First-principles data

With HSE06, we obtain for covellite CuS (space group P6$_{3}$/mmc) (remark: the same as without the splitting, since it is a metal in HSE06) a highest Γ-point phonon frequency including LO-TO splitting of 511 1/cm.

With PBE, we obtain for skutterudite Ru4CeP12 a calculated band gap of 0.2 eV. In experiments on it, the band gap is 0.09 eV (filled skutterudite, resistivity).

Calculations on C15 ZrCr$_{2}$ (space group Fd$\bar{3}$m) with OFR2 yield a bulk elastic modulus of 195 GPa. Measurements on ZrCr2 (Fd-3m) find a bulk modulus of 162 GPa (C15).

With MS2, we obtain for B11 ZrAg an E$_{f}$ of -0.2 eV/atom.

Calculations on Mn3Al2Si3O12 (space group Ia-3d) with r2SCAN+D3 (remark: D3 may have made this false; in its own antiferromagnetic order) yield a magnetic moment per atom of 0.0 Bohr magnetons per atom.

Calculations on chalcopyrite CdSnP$_{2}$ with r2SCAN yield a volume per atom of 25 Å^3/atom.

With AM05, we obtain for tetragonal TlInTe2 (space group I4/mcm) an E$_{f}$ of -0.3 eV/atom.

Calculations on zircon-type DyVO$_{4}$ with optB88-vdW yield an effective isotropic shear modulus μ of 51.6 GPa, a tensile modulus (isotropic) of 138 GPa, a ν$_{iso}$ of 0.335, an elastic constant C$_{11}$ of 256 GPa, an elastic constant C$_{12}$ of 49.6 GPa and an elastic constant C$_{13}$ of 85.9 GPa. Measurements on it find a C11 of 242 GPa and a C12 of 50 GPa.

With r2SCAN+D3, we obtain for V$_{4}$O$_{7}$ (space group P$\bar{1}$) a volume per atom of 10 Å^3/atom. In the lab, V4O7 (P-1) shows a volume of 10.04 Å³/atom (diffraction).

Calculations on RhSi (space group P2$_{1}$/c) with BEEF-vdW yield a volume per atom of 13 Å^3/atom. Experiment gives it a volume of 13.04 Å³/atom (diffraction).

With HSEsol, we obtain for Lu$_{5}$Si$_{3}$ (space group P6$_{3}$/mcm) a lattice parameter a of 8.166 Å and a c-axis lattice parameter of 6.105 Å. In the lab, it shows a = 8.2, c = 6.142 Å (diffraction).

With vdW-DF2, we obtain for D022 TaAl$_{3}$ a volume per atom of 16 Å^3/atom. In the lab, it shows a volume of 15.75 Å³/atom (293 K, diffraction).